crystal	symmetry	system	functional	remark	result	expt.
Ca₂Pt₃CuAl₄	C222	Al-site Ga (site 1 of 3), 1/12 substitution	PET-OMat-S (machine-learned potential)	-	ΔE_sub 0.39 eV	-
AgNiTe₂	R3̄m	neutral Te vacancy defect, simulation box of 28 atoms	DFT (LDA)	-	density of states within about 0.4 eV of the Fermi energy 0.554 states/eV per atom	-
YAlCO	R3̄m	-	hybrid DFT (HSE06)	-	calculated band gap 1.27 eV	-
NaBa3BiO6	R-3c	Ag substituting for Na, 1 in 4	MS1	-	calculated largest eigenvalue gap in the neighborhood of the Fermi level 1.809 eV; calculated energy separation between the highest filled and lowest empty states 1.809 eV	-
Sc₃GaO	Pm3̄m	O-site F, 1/7 substitution	DFT-PBEsol	-	ΔE_sub 2.55 eV	-
InB₃N₄	P3m1	-	hybrid DFT (HSE06)	-	calculated minimum vertical band gap 1.107 eV	-
Hf₄AuGeN₂	P6̄m2	-	MACE-MPA-0 (machine-learned potential)	-	E_f -1.13 eV per atom	-
ZrMnGe2	P4/nmm	-	DFT-PBEsol	-	polycrystalline shear wave velocity 3.373 km s⁻¹; elastic Debye temperature θD 440.9 K	-
Ba₂CoWO₆	Fm3̄m	Co-site Sb, 1/4 substitution	DFT-PBEsol	-	density of states within about 0.4 eV of the Fermi energy 0.257 states/eV per atom; degree of spin polarisation around EF -86.63 %; M_tot per cell 7.602 μ_B; maximum atom-resolved spin moment 2.389 μ_B	-
La₄SnSbSe₂	P2/m	neutral antisite Sb on the Se sublattice (site 1 of 2), vs. pure elements, 32 atoms/cell	hybrid DFT (HSE06)	doubtful: it includes the strain energy of another functional's geometry	energy of formation 1.51 eV	-
V10Si6C	P-31m	neutral C-on-Si antisite, 34-atom cell, from the pure elements	PET-OMAD-S (machine-learned potential)	-	energy of formation 1.97 eV	-
YPd₂Au₈	C2/m	(100) slab, t_film = 7.2 Å	r2SCAN+rVV10+SOC	doubtful: it includes the strain energy of another functional's geometry	specific surface energy 1.57 J/m²	-
Mg₂ScZn	I4/mmm	-	MACE-MPA-0 (machine-learned potential)	-	cell volume per atom 20.6 Å³ per atom	-
HfTaSe4	P-3m1	neutral Ta-on-Hf antisite, 36-atom cell	HSE06+D3(BJ)	-	density of states within about 0.4 eV of the Fermi energy 0.323 states/eV per atom	-
HfSeTe	P2₁/m	two-dimensional structure, 2-layer stack	rev-vdW-DF2	-	WF 5.04 eV	-
SiSbTe₃	R3̄	two-dimensional structure, 2-layer stack	r2SCAN+D3(BJ)	-	electron affinity 3.86 eV	-
AgAlSiSe4	I-4	-	DFT (LDA)	doubtful: it includes the strain energy of another functional's geometry	E_f -0.48 eV per atom	-
PbZnTe₂	-	neutral Zn vacancy defect in a sheet, simulation box of 36 atoms	DFT (r2SCAN)	doubtful	M_tot per cell 0.499 μ_B; maximum atom-resolved spin moment 0.039 μ_B	-
rock-salt PbPo	-	(110) slab, t_film = 13.9 Å	LDA+SOC	doubtful: it includes the strain energy of another functional's geometry	specific surface energy 0.34 J/m²	-
Ba₂InGa₇	P4̄m2	neutral antisite Ba on the Ga sublattice (site 2 of 5), vs. pure elements, 30 atoms/cell	r2SCAN+SOC	doubtful: it includes the strain energy of another functional's geometry	energy of formation 1.61 eV	-
CaZnP	C2/m	(110) slab, t_film = 14.9 Å	hybrid DFT (HSE06)	doubtful: it includes the strain energy of another functional's geometry	specific surface energy 1.13 J/m²	-
YPd₅Si	P4/mmm	-	HISS	-	density of states within about 0.4 eV of the Fermi energy 0.128 states/eV per atom	-
SrCa₂Al	P4/mmm	(110) slab, t_film = 8.0 Å	hybrid DFT (HSE06)	-	WF 2.85 eV	-
A15 Nb3Ga	Pm-3n	-	DFT-PBEsol	-	bulk modulus K 178 GPa	bulk modulus 198 GPa (powder)